With DFT (r2SCAN), we obtain for CsCu3S2 (#12) (lattice parameters set to TlCu3S2 values) (remark: without LO-TO splitting) a highest zone-center phonon of 337 cm⁻¹.

Calculations on CsRb5Au2Br4 (C2/m) (-1.5% biaxial strain in the (001) plane, other dimensions held) with DFT (r2SCAN) (remark: without LO-TO splitting) yield a highest zone-center phonon of 96 cm⁻¹.

In the lab, MnO2 (lambda, delithiated spinel, Fd-3m) shows a highest zone-centre phonon of 640 cm⁻¹ (powder, ex situ Raman mapping). With r2SCAN+rVV10, we obtain for 1T-MnO2 (P-3m1) (remark: without LO-TO splitting) a highest zone-center phonon of 619 cm⁻¹.

With PET-OMAD-S (machine-learned potential), we obtain for AgZn2AlSe4 (#121) (remark: without LO-TO splitting) a highest zone-center phonon of 354 cm⁻¹.

Calculations on oxalic acid (#14) (at 4 GPa) with MACE-MPA-0+D3(BJ) (machine-learned potential) (remark: without LO-TO splitting) yield a highest zone-center phonon of 2341 cm⁻¹.

With DFT (r2SCAN), we obtain for SrGeAs2O8 (#12) (lattice parameters set to SrGeP2O8 values) (remark: without LO-TO splitting) a highest zone-center phonon of 973 cm⁻¹.

With hybrid DFT (HSE06), we obtain for RuRh4Ga5 (P4/mmm) (remark: without LO-TO splitting) a highest zone-center phonon of 262 cm⁻¹.

With hybrid DFT (HSE06), we obtain for BAl4As4Sb (#119) (shear strain of +1.5% between the [100] and [001] directions) (remark: without LO-TO splitting) a highest zone-center phonon of 576 cm⁻¹.